Calculated properties

Formula, Symmetry, experiment, Method, Remark, Result
orthorhombic Ag8GeS6, -, "a = 15.147, b = 7.469, c = 10.584 Å (powder X-ray diffraction, on the paper's own axes)", LDA, it relaxed far from the starting structure, unit-cell parameter a 14.713 angstrom; lattice constant b 7.243 angstrom; cell parameter along the c axis 10.357 angstrom
tetragonal scheelite BiVO4, -, BiVO4 (Pbcn): volume 13.46 Å³/atom (diffraction), optB88-vdW, -, average volume per atom 12.9 Å^3/atom
CdMoTeO6, #113, "volume 14.07 Å³/atom (293 K, diffraction)", MS2, -, average volume per atom 14.1 Å^3/atom
B2 YIr, -, -, HSE, -, Ir spin moment 0.66 Bohr magnetons
Gd5Si3, #193, -, HSE06+D3, -, ΔEf -0.80 eV atom⁻¹
antifluorite Rb2O, -, "a = 6.74 Å (fluorite, X-ray diffraction)", r²SCAN, -, unit-cell parameter a 6.746 angstrom
cubic Laves phase NbCr2, -, volume 14.13 Å³/atom (diffraction), PBE0, -, average volume per atom 13.5 Å^3/atom
B19 TiPt, #51, -, r²SCAN, -, cohesive energy (Ec) 6.17 eV atom⁻¹